First-principles data

trigonal SnSeTe in P3m1 was studied in optB88-vdW, where its atomic volume equals 29.3 Å³ per atom.
orthorhombic Pd3Ag3Sn2 in Pmm2 ((100) plane strained biaxially by -1.6%) was studied in r2SCAN meta-GGA, where its distance from Ag to its farthest first-shell neighbor equals 2.980 Å and its strain along the (100) plane normal equals 1.696 %.
trigonal AuCu5Sn6 in P-3m1 was studied in SevenNet-l3i5 (machine-learned potential) (remark: without LO-TO splitting), where its highest optical phonon frequency at Γ equals 196 cm⁻¹.
rhombohedral BiScO3 in R3c was studied in optB86b-vdW (remark: doubtful: it includes the strain energy of another functional's geometry), where its ΔEf equals -2.60 eV atom⁻¹.
Cu2InGaO4 in P-3m1 (+2.4% biaxial strain in the (0001) plane) was studied in DFT (PBE), where its atomic volume equals 13.3 Å³ per atom.
Within PBE+D4, beta-NaS (uniaxial strain ε = +1% along [0001]) is found to have a strain-induced change in total energy of 0.327 meV/atom and a uniaxial stress (+ tensile, − compressive) of 0.479 GPa.
tetragonal Co2Pd in I4/mmm was studied in DFT (PBEsol), where its total magnetic moment per atom equals 1.24 μB per atom.
Within GLLB-SC, cubic CsSnBr3 ((110) plane strained biaxially by +0.5%) is found to have a calculated lowest direct band-gap energy E_dir of 1.171 eV.
orthorhombic Pt3Rh in Cmmm was studied in PET-OMAD-S (machine-learned potential), where its ΔEf equals -0.01 eV atom⁻¹.
Within HSE06@PBE, GaSe in P-6m2 is found to have a calculated bandgap energy of 1.53 eV. In the lab, it shows a band gap of 2.03 eV (300 K, quoted from Bube 1960).
Ga2Al2Se3S in P3m1 was studied in DFT-LDA, where its calculated lowest direct band-gap energy E_dir equals 1.520 eV.
Within PW91, corundum-type Ti2O3 (remark: doubtful) is found to have an average DOS within approximately ±0.2 eV of the Fermi level of 0.421 states/eV per atom.